First-principles data

When PdZr in P4/nmm, tetragonal (constrained to the NbPd lattice) is calculated with PET-MAD-S 1.6 (machine-learned potential), the bulk modulus is 170 GPa. When Al3Si2Y2 in C2/m, monoclinic is calculated with GGA-PBEsol, the bulk modulus is 93 GPa. We ran GGA-PBEsol on Ag2Se3SnTeZn in Cm, monoclinic and found that its bulk modulus is 53 GPa. We ran PET-MAD-S 1.6+D3(BJ) (machine-learned potential) on InSSe in C2/m, monoclinic and found that its bulk modulus is 46 GPa. We ran GGA-PBEsol on Ir2Mo3NiSi3 in P3m1, trigonal and found that its bulk modulus is 204 GPa. When GeWZr in I4/mmm, tetragonal is calculated with MACE-MPA-0 (machine-learned potential), the bulk modulus is 178 GPa. We ran r²SCAN on CuFeTi2 in P4/mmm, tetragonal and found that its bulk modulus is 171 GPa. We ran PET-OMat-S (machine-learned potential) on Mg2Co2Ga in Immm and found that its bulk modulus is 87 GPa. When BaGa5Ru2 in Immm, orthorhombic is calculated with GGA-PBEsol, the bulk modulus is 56 GPa. We ran SOGGA11 on yttrium titanium tantalate in P-31c, trigonal and found that its bulk modulus is 141 GPa. When Ag3CuAl4 in Pmmm is calculated with PET-OMat-S (machine-learned potential), the bulk modulus is 89 GPa. We ran PET-OMat-S (machine-learned potential) on FeSn4 in P4/mcc (remark: doubtful: it relaxed to a cell whose proportions differ from the given one's by over 8%) and found that its bulk modulus is 54 GPa. We ran PET-OMAD-S (machine-learned potential) on Sr4MgZn3 in I41/amd and found that its bulk modulus is 26 GPa. When KRbSZn in F-43m, cubic is calculated with HSE, the bulk modulus is 18 GPa. We ran GGA-PBEsol on CdGeAs2 in P-4m2 and found that its bulk modulus is 59 GPa. As measured, CdGeAs2 (I-42d) has a bulk modulus of 69.9 GPa (from the measured elastic constants of Hailing et al. 1982). We ran r²SCAN on Fe2Pd3Ni3 in Pmmm and found that its bulk modulus is 194 GPa.